Simulation summary

cubic Cd3ZnSe4 (space group P-43m) was studied in B3LYP, where its calculated E_g equals 1.81 eV.

LiAgF4 (space group P21/c) (+4.5% uniaxial strain along [100]) was studied in r²SCAN, where its calculated E_g equals 2.01 eV.

Within GGA-PBEsol, monoclinic Co5Ge2Si3 (space group C2/m) is found to have a calculated E_g of 0.00 eV.

orthorhombic Cd2ZnTe3 (space group Imm2) ((010)-plane biaxial strain: -3%, cell clamped out of plane) was studied in HSE06@PBE, where its calculated E_g equals 1.75 eV.

monoclinic YSc4InN6 (space group C2/m) was studied in HSE, where its calculated E_g equals 1.86 eV.

trigonal MoSeTe (space group P-3m1) (ε_biax = -3.6% in the (0001) plane) was studied in GW (G₀W₀@LDA) (remark: doubtful), where its calculated E_g equals 0.78 eV.

Within GW (G₀W₀@PBE), cubic Mg3ZnO4 (space group Pm-3m) (+2.4% [001]/[110] shear strain) is found to have a calculated E_g of 4.23 eV.

Measurements on unstrained Ba2ZrTiO6 (alloy, Pm-3m) find a band gap of 3.3 eV (diffuse reflectance). Ba2ZrTiO6 (space group Fm-3m) (-0.5% uniaxial strain along [110]) was studied in AM05, where its calculated E_g equals 2.28 eV.

In experiments on HgGa2Se4 (I-4), the band gap is 1.95 eV (defect chalcopyrite, 298 K). defect chalcopyrite mercury selenogallate was studied in GW (G₀W₀@PBE), where its calculated E_g equals 1.80 eV.

When unstrained Li3Sb (β, Fm-3m) is measured, the band gap is 1.25 eV. β-trilithium antimonide (ε_biax = +2.4% in the (111) plane) was studied in GGA-PBEsol, where its calculated E_g equals 0.62 eV.

rhombohedral ScInSe2Te (space group R3m) was studied in GGA-PBEsol, where its calculated E_g equals 0.20 eV.

Within PBE0@PBE, calcite (calcium carbonate) (under an applied pressure of 6 GPa) is found to have a calculated E_g of 8.09 eV.

orthorhombic SnGeS2 (space group Pmn21) was studied in HSE06@PBE, where its calculated E_g equals 1.25 eV.

In the lab, Si0.5Ge0.5 (alloy, amorphous) shows an optical gap of 1.45 eV (film, hydrogenated a-Si,Ge:H, about 50 at.% Ge, glow discharge, Tauc plot). hexagonal SiGe (space group P-6m2) (ε_[11-20] = +1%, uniaxial) was studied in GW (G₀W₀@PBE), where its calculated E_g equals 0.70 eV.

hexagonal K6MnSe4 (space group P63mc) (AFM, alternating (0001) planes) was studied in GGA-PBEsol, where its calculated E_g equals 1.32 eV.

Within GGA-PBE, trigonal Mn2PBr (space group P3m1) (lattice parameters set to Mn2PI values) is found to have a calculated E_g of 0.00 eV.

Th2AlH4 (space group I4/mcm) was studied in r²SCAN+SOC, where its calculated E_g equals 0.00 eV.

tetragonal Sn2SrCaTi4O12 (space group I4/mmm) was studied in PBE0, where its calculated E_g equals 3.08 eV.

As measured, SnS (α, herzenbergite) has a band gap of 1.1 eV (bulk). hexagonal stannous sulfide (SnS) (space group P63mc) was studied in GGA-PBE, where its calculated E_g equals 0.00 eV.

Experimentally, GaN (P63mc) has a band gap of 3.44 eV (2H, direct). Within GW (G₀W₀@PBEsol), gallium mononitride (GaN) is found to have a calculated E_g of 3.16 eV.

trigonal SrAs2O6 (space group P-31m) (under an applied pressure of 4 GPa) was studied in PBE0@PBE, where its calculated E_g equals 6.59 eV.

Within r²SCAN, rhombohedral Zn2PF (space group R-3m) is found to have a calculated E_g of 0.00 eV.

Within rev-vdW-DF2, tetragonal PbSnO2 (space group P4mm) (ε_[110] = +1%, uniaxial) is found to have a calculated E_g of 0.78 eV.

monoclinic CdZnCl4 (space group C2/m) (+3% [010]/[001] shear strain) was studied in HSE06@PBE, where its calculated E_g equals 4.97 eV.

Within AM05+U, trigonal Pb2Zn2S3Se (space group P3m1) is found to have a calculated E_g of 0.70 eV.

Within GGA-PBEsol, hexagonal LaMoGe3 (space group P63/mmc) is found to have a calculated E_g of 0.00 eV.

orthorhombic LaNiGa2 (space group Cmmm) (ε_[010] = +1.2%, uniaxial) was studied in GGA-PBE, where its calculated E_g equals 0.00 eV.

Within PBEsol0, trigonal silicon dicarbide (SiC2) (space group P-3m1) ((0001)-plane biaxial strain: +1%, cell clamped out of plane) is found to have a calculated E_g of 1.71 eV.

tetragonal CdHgBr4 (space group P-4m2) (ε_biax = +2% in the (001) plane) was studied in GW (G₀W₀@PBE), where its calculated E_g equals 3.00 eV.

orthorhombic WMo3Se2Te6 (space group Imm2) was studied in PBE0, where its calculated E_g equals 1.70 eV.

tetragonal Mn3CuAs2 (space group P4mm) (ε_[110] = +1.2%, uniaxial) was studied in DFT-LDA, where its calculated E_g equals 0.00 eV.

Experiment gives Hf (P63/mmc) a band gap of 0 eV (a metal, no gap). Hf (space group Ibam) was studied in r²SCAN, where its calculated E_g equals 0.00 eV.